| Formula | Space group | System | Theory | Energy of formation [eV per atom] | experiment |
|---|---|---|---|---|---|
| RbAl₂F₇ | P2/m, #10 | - | PBE0 | -3.6 | - |
| molybdenum tetrabromide (MoBr₄) | P2/c, #13 | - | r2SCAN+rVV10 | -0.7 | MoBr4 (phase not stated): formation enthalpy -76.8 kcal/mol (298 K) |
| La₂TeI₄ | C2/m, #12 | - | r2SCAN+rVV10 | -1.8 | - |
| TlCuAu2S2 | Cmce | - | HSE06 | -0.3 | - |
| cesium hexafluoronickelate(IV) (Cs₂NiF₆) | Fm-3m, #225 | - | r2SCAN+U | -2.4 | - |
| MgVO3 | R-3 | - | r²SCAN | -2.8 | - |
| ordered Y₂MgSe₁.₅S₂.₅ | R3m, #160 | - | r²SCAN | -2.1 | - |
| NaLiO | P2₁3, #198 | - | r²SCAN | -1.6 | - |
| Ca₂VO₄ | Fd-3m, #227 | - | r²SCAN | -2.9 | - |
| CrRh6SnC | F-43m | - | PBE | -0.1 | - |
| Hf₂Au₂Sn | P4₂/mnm, #136 | - | r²SCAN | -0.4 | - |
| Ba2Fe6Cu3As7 | Imm2 | - | r²SCAN | -0.4 | - |
| RbBaCuO₂ | Cmcm, #63 | NSP calculation | r²SCAN | -1.7 | - |
| NaW₂O₆ | I4mm, #107 | - | r2SCAN+U | -2.1 | - |
| GdTeBr | Pmmn, #59 | - | r2SCAN+D3 | -1.8 | - |
| RbSbO₂ | C2/c, #15 | - | HSE06 | -1.5 | - |
| bismuth telluroiodide (BiTeI) | P3m1, #156 | - | r2SCAN+D4 | -0.4 | formation enthalpy -82.58 kJ/mol (298 K, EMF data of Aliev and Babanly 2008) |
| Ba₂CdTl₃ | P3m1, #156 | - | r²SCAN | -0.5 | - |
| MoCl₂F | C2/m, #12 | - | r2SCAN+rVV10 | -1.7 | - |
| CsAs4O6F | P1 | - | rev-vdW-DF2 | -1.5 | - |
| Co₂F₇ | P1, #1 | - | r2SCAN+U | -1.8 | - |
| Er3Ni3AlSi2 | Amm2 | - | r²SCAN | -0.7 | - |
| lithium arsenate (Li₃AsO₄) | Pmn2₁, #31 | - | HSE06 | -2.0 | formation enthalpy -1702 kJ/mol (298 K, Barin's thermochemical tables) |
| SrAlGeH | P3m1, #156 | - | r2SCANh | -0.6 | - |
| Lu₂Sc₃Pd₅Bi₅ | I-4m2, #119 | - | r2SCAN+rVV10 | -0.9 | - |
| LaPtGa4 | Cmcm | no spin | r²SCAN | -0.7 | - |
| GdMgNi3Pt | R3m | - | r2SCAN+rVV10 | -0.5 | - |
| silane (SiH₄) | P2₁/c, #14 | - | r²SCAN | 0.0 | - |
| sodium chromium disulfide (NaCrS₂) | P-3m1, #164 | - | r2SCAN+rVV10 | -1.3 | - |
| ordered Hf₀.₅Ti₁.₅Mo | Imm2, #44 | - | PBE | 0.0 | - |
| Sc2ZrSe4S | C2/m | - | r2SCAN+rVV10 | -1.8 | - |
| CuCd₂GaTe₄ | I-42m, #121 | - | r²SCAN | -0.4 | - |